Simulation summary

1. Pd3Ir3GeSi2 (P-6): r2SCAN+rVV10 density of states within about 0.2 eV of the Fermi level 0.621 states/eV per atom
2. cubic zirconium mononitride: PBE density of states within about 0.2 eV of the Fermi level 0.339 states/eV per atom, mean Fermi velocity 10.06 10⁵ m/s, shear modulus (Hill average) 151.9 GPa, Young's modulus (Hill average) 379.1 GPa, elastic constant C11 535.0 GPa, elastic constant C12 108.0 GPa [measured: shear modulus = 159 GPa (NaCl type), Young's modulus = 510 GPa (fcc), C11 = 471 GPa (295 K, neutron scattering), C12 = 88 GPa (295 K, neutron scattering)]
3. HfNiGe2Si2 (C2), on the lattice of TiNiGe2Si2: PBE density of states within about 0.2 eV of the Fermi level 0.503 states/eV per atom
4. VSnSe4 (P-3m1), +1.5% uniaxial strain along [11-20], other dimensions held: LDA density of states within about 0.2 eV of the Fermi level 0.476 states/eV per atom, spin polarisation near the Fermi level 69.57 %, largest spin moment on one atom 1.581 μB
5. TiSSe, 2D slab: LDA (VWN) density of states within about 0.2 eV of the Fermi level 0.251 states/eV per atom
6. TiTaW2N4 (P3m1), at 1.5 GPa: PBE density of states within about 0.2 eV of the Fermi level 0.497 states/eV per atom
7. LiZrNbCu (Pmm2): PBE density of states within about 0.2 eV of the Fermi level 0.821 states/eV per atom
8. ThCo2 (Fd-3m): LDA density of states within about 0.2 eV of the Fermi level 1.159 states/eV per atom